Simulation summary

| formula | symmetry | case | measured | functional | remark | result |
|---|---|---|---|---|---|---|
| CsH3Cu2S2O10 | C2/m | - | - | r²SCAN | - | volume 13 Å³ per atom |
| CrWB<sub>4</sub> | #191 | - | - | r²SCAN | - | net moment 0.4 μB per atom |
| Lu<sub>2</sub>C | #166 | at the lattice parameters of Y<sub>2</sub>C | - | MS0 | - | density of states within about 0.2 eV of the Fermi level 0.606 states/eV per atom; mean Fermi velocity 2.165 10⁵ m/s |
| HfW<sub>2</sub>S<sub>8</sub> | #164 | - | - | r2SCAN+D3(BJ) | - | energy of formation -0.7 eV per atom |
| Tl<sub>4</sub>MnHfF<sub>12</sub> | #166 | at 6 GPa | - | GGA-PBEsol | doubtful | mean electron mass 7.22 electron masses |
| Fe<sub>4</sub>Pt<sub>3</sub>Mn | #47 | - | - | r2SCAN+SOC | - | density of states within about 0.2 eV of the Fermi level 0.576 states/eV per atom; largest spin moment on one atom 3.677 μB; largest orbital moment on one atom, in size 0.069 μB |
| cubic sodium gold telluride (Na3AuTe2) | I4_132, no. 214 | uniaxially strained by +1.2% along [111] | - | r²SCAN | - | energy relative to the unstrained cell 0.130 meV/atom; uniaxial stress, positive in tension 0.241 GPa |
| CaPbAg<sub>4</sub>Ge<sub>2</sub>S<sub>8</sub> | #16 | - | - | HSE | - | energy of formation -0.6 eV per atom |
| CaPbSn2O6 | Pmm2 | - | - | SevenNet-l3i5 (machine-learned potential) | - | volume 14 Å³ per atom |
| PbHfO<sub>3</sub> | #140 | - | PbHfO3 (Pbam): volume = 13.97 Å³/atom (diffraction) | DFT-LDA | - | volume 13 Å³ per atom |
| Mg2Cd5STe6 | Cm | -2% uniaxial strain along [010] | - | r²SCAN | - | volume 33 Å³ per atom |
| Ba<sub>9</sub>Ge<sub>4</sub>O | #87 | - | - | SevenNet-0 (machine-learned potential) | without LO-TO splitting | top optical phonon 216 cm⁻¹ |
| CsMg2Cd2As3 | P-4m2 | - | - | PET-MAD-S 1.6+D3(BJ) (machine-learned potential) | - | shear modulus (Hill average) 22.00 GPa; Young's modulus (Hill average) 53.82 GPa; elastic constant C11 81.51 GPa; elastic constant C12 14.84 GPa; elastic constant C13 15.39 GPa; elastic constant C33 46.76 GPa |
| Ag3PTe2S2 | Pc | - | - | PBE0 | - | calculated band gap 2.3 eV |
| ErPt<sub>2</sub>Zn<sub>3</sub> | #191 | - | - | PET-OMat-S (machine-learned potential) | - | energy of formation -0.7 eV per atom |
| Ta<sub>2</sub>Mn<sub>3</sub>Al | #123 | under biaxial strain of -2.4% in the (110) plane | - | GGA-PBEsol | - | calculated band gap 0.0 eV |
| ordered Zr<sub>0.5</sub>Ti<sub>0.5</sub>Ag<sub>4</sub> | #12 | - | - | WC | - | density of states within about 0.2 eV of the Fermi level 0.496 states/eV per atom |
| SnZrVTe6 | Cm | - | - | rVV10 | - | net moment 0.1 μB per atom |
| Ge3Sn2SeTe4 | Imm2 | +3% biaxial strain in the (001) plane | - | DFT-LDA | - | energy relative to the unstrained cell 16.37 meV/atom; mean in-plane stress, positive in tension 3.095 GPa |
| Re5Ni | P4/mmm | - | - | GGA-PBEsol | - | density 19.69 g/cm³; mean distance to the nearest neighbour 2.660 Å; lattice constant a 2.716 Å; lattice constant c 11.32 Å; mean distance from the Re site to its 12 nearest neighbours 2.712 Å |
| Ba<sub>2</sub>LaSbO<sub>6</sub> | #225 | at the lattice parameters of Ba<sub>2</sub>DySbO<sub>6</sub> | - | HSE06+BSE | - | refractive index at 589 nm with excitons 2.061 |
| Ni<sub>5</sub>B<sub>2</sub> | #65 | ISPIN = 1 | - | HISS | - | density of states within about 0.4 eV of the Fermi level 0.453 states/eV per atom; energy relative to the ferromagnetic start 288.0 meV per Ni atom |
| La<sub>3</sub>YAu<sub>4</sub>Pb<sub>4</sub> | #12 | - | - | BLYP | doubtful: it includes the strain energy of another functional's geometry | energy of formation -0.6 eV per atom |
| Pb<sub>5</sub>CdSn<sub>2</sub>Se<sub>8</sub> | #8 | - | - | SCAN | - | calculated band gap 0.6 eV |
| Sr5PbS6 | P-31m | - | - | r²SCAN | - | energy of formation -2.1 eV per atom |
| Mo<sub>2</sub>Cr<sub>2</sub>C<sub>3</sub> | #12 | - | - | OFR2 | - | calculated band gap 0.0 eV |
| BaTaIrO<sub>6</sub> | #149 | - | - | MACE-MPA-0 (machine-learned potential) | - | lowest optical phonon at the zone centre (negative if imaginary) 73.16 cm⁻¹ |
| TaMn<sub>2</sub>P<sub>2</sub> | #139 | - | - | optB88-vdW | - | density of states within about 0.2 eV of the Fermi level 0.925 states/eV per atom |
| ScGaF<sub>6</sub> | #148 | - | - | HSE | - | energy of formation -3.5 eV per atom |
| ZnAg2SnS4 | I222 | - | - | AM05 | - | volume 22 Å³ per atom |
| ordered NbW<sub>0.5</sub>Mo<sub>0.5</sub>Se<sub>4</sub> | #25 | - | - | r2SCAN+D3(BJ) | - | density of states within about 0.4 eV of the Fermi level 0.396 states/eV per atom |
| RbCr<sub>5</sub>S<sub>8</sub> | #12 | under biaxial strain of +1.5% in the (001) plane | - | HSE | - | net moment 1.1 μB per atom |